Computed values

Q: What does LDA give for BaCo3O6Sr2 (space group C2)?
A: The lattice constant a is 9.608 Å, the lattice constant b is 5.492 Å, the lattice constant c is 6.512 Å, the density is 5.658 g/cm³, the mean distance to the nearest neighbour is 2.005 Å and the β of the conventional cell is 90.88 °.

Task: estimate the LDA result for GeI3Tl (space group R3m).
Answer: hole mass (harmonic mean over directions) 0.110 m_e

Q: What does CHGNet 0.3.0+D3(BJ) (machine-learned potential) give for a sheet of HfSeO (+0.5% biaxial strain in its plane) (remark: without LO-TO splitting)?
A: The highest zone-center phonon frequency is 429 cm-1.

Q: What does GFN1-xTB (tight binding) give for IrCo3Si4 (space group R3)?
A: The shear modulus (Hill average) is 63.48 GPa, the Young's modulus (Hill average) is 169.6 GPa, the elastic constant C11 is 261.6 GPa, the elastic constant C12 is 137.4 GPa, the elastic constant C13 is 129.2 GPa and the elastic constant C33 is 236.9 GPa.

Q: What does MACE-MPA-0 (machine-learned potential) give for ordered Si0.5Ge0.5 (space group I-4m2) (+3% uniaxial strain along [110], other dimensions held)?
A: The energy relative to the unstrained cell is 7.270 meV/atom and the uniaxial stress, positive in tension is 3.505 GPa.

Task: estimate the r2SCAN result for Se2V (space group P-3m1) (remark: not the ground state; doubtful).
Answer: net magnetic moment 0.3 μB/atom

Task: estimate the HSE06@PBE result for Ga2AlAs3 (space group I-4m2).
Answer: calculated band gap 1.6 eV

Q: What does PBE+SOC give for fcc Pt?
A: The density of states within about 0.2 eV of the Fermi level is 1.656 states/eV per atom and the mean Fermi velocity is 3.832 10⁵ m/s.

Task: estimate the MACE-MPA-0 (machine-learned potential) result for MgGeN2 (space group R3m).
Answer: lowest optical phonon at the zone centre (negative if imaginary) 147.0 cm⁻¹

Task: estimate the PBE+D3(BJ) result for ScB5P6 (space group Amm2) (on the lattice of AlB5P6).
Answer: calculated band gap 0.0 eV

Task: estimate the PBE result for a free-standing 2D crystal of SSnTe.
Answer: density of states within about 0.2 eV of the Fermi level 0.666 states/eV per atom

Task: estimate the PBE result for AuInSeTe (space group P3m1) (remark: without LO-TO splitting).
Answer: highest zone-center phonon frequency 207 cm-1

Q: What does PBE give for PtTe4V (space group P2/m) (-1.2% biaxial strain in the (001) plane)?
A: The net magnetic moment is 0.3 μB/atom.

Q: What does MACE-MPA-0 (machine-learned potential) give for In4Ga2As3Sb3 (space group Amm2) (+2.25% shear strain between [100] and [010])?
A: The energy relative to the unstrained cell is 0.718 meV/atom and the shear stress is 0.400 GPa.

Task: estimate the PBEsol result for CMoSiZr (space group R3m).
Answer: volume 14 Å³/atom

Task: estimate the LDA result for BrHg2P (space group R3m) (+3% biaxial strain in the (0001) plane).
Answer: volume 29 Å³/atom

Task: estimate the HSE06@PBE result for ordered Cd0.5Zn0.5Se (space group R3m).
Answer: calculated smallest direct gap 1.582 eV
Experiment gives Cd0.5Zn0.5Se (alloy, F-43m) a band gap of 2.1 eV (experimental value quoted from Adachi's 2009 compilation).

Q: What does revTPSS give for NiSbS4 (space group P2/m)?
A: The density of states within about 0.2 eV of the Fermi level is 0.484 states/eV per atom.

Q: What does PBE+D3(BJ) give for Ba (space group Fm-3m)?
A: The density of states within about 0.2 eV of the Fermi level is 1.674 states/eV per atom, the shear modulus (Hill average) is 4.29 GPa, the Young's modulus (Hill average) is 11.00 GPa, the elastic constant C11 is 9.62 GPa, the elastic constant C12 is 7.78 GPa and the elastic constant C44 is 10.33 GPa.
In experiments on Ba (A2, Im-3m), the shear modulus is 4.86 GPa (298 K). In experiments on Ba (bcc, Im-3m), the Young's modulus is 12.8 GPa.

Q: What does PET-OMat-S (machine-learned potential) give for In2TlGaTe4 (space group I222) (-3.6% biaxial strain in the (100) plane)?
A: The volume is 31 Å³/atom.

Task: estimate the GFN1-xTB (tight binding) result for α-Si3N4 (space group P31c) (+1% biaxial strain in the (0001) plane) (remark: doubtful).
Answer: hole mass (harmonic mean over directions) 2.513 m_e

Q: What does PBE give for wurtzite MgTe (+1% biaxial strain in the (0001) plane)?
A: The calculated smallest direct gap is 2.252 eV.
When unstrained MgTe (β, wurtzite, P63mc) is measured, the band gap is 3.49 eV (direct).

Task: estimate the LDA result for GeSSe (space group P1).
Answer: density 4.310 g/cm³, mean distance to the nearest neighbour 2.270 Å, lattice constant a 6.112 Å, lattice constant b 6.113 Å and lattice constant c 7.730 Å
Measurements on GeSSe (α) find a density of 4 g/cm³.

Task: estimate the rev-vdW-DF2 result for O6Sr2WZn (space group Fm-3m) (at 8 GPa).
Answer: calculated band gap 2.9 eV

Q: What does rev-vdW-DF2 give for Bi3GeSbTe7 (space group P3m1)?
A: The mean electron effective mass is 0.12 m_e.

Q: What does r2SCAN give for La5Pb3 (space group P63/mcm) (-1.2% biaxial strain in the (0001) plane)?
A: The volume is 35 Å³/atom.

Q: What does PBE give for Pb2HfSnS6 (space group Pmm2)?
A: The volume is 27 Å³/atom.

Q: What does r2SCAN give for ordered Hf0.5Zr0.5O2 (space group Pc) (+1% uniaxial strain along [100])?
A: The volume is 12 Å³/atom.

Q: What does Tersoff (force field) give for ordered Ge0.25Si0.75 (space group R3m) (+2.4% biaxial strain in the (0001) plane) (remark: without LO-TO splitting)?
A: The highest zone-center phonon frequency is 499 cm-1.
In experiments on Ge0.25Si0.75 (diamond-type random alloy, Fd-3m), the highest zone-centre phonon is 502 cm⁻¹ (film, 300 K, Raman scattering).

Task: estimate the PBE+D3(BJ) result for ordered SnS0.5Se1.5 (space group C2/m) (+1% biaxial strain in the (100) plane) (remark: doubtful).
Answer: mean electron effective mass 0.27 m_e

Task: estimate the r2SCAN+D3(BJ) result for W2V2S5Te3 (space group Cm) (-2.4% biaxial strain in the (100) plane) (remark: doubtful).
Answer: density of states within about 0.4 eV of the Fermi level 0.470 states/eV per atom

Task: estimate the rev-vdW-DF2 result for HSi (space group P-3m1) (-3% biaxial strain in the (0001) plane, other dimensions held).
Answer: energy relative to the unstrained cell 14.31 meV/atom and mean in-plane stress, positive in tension -4.839 GPa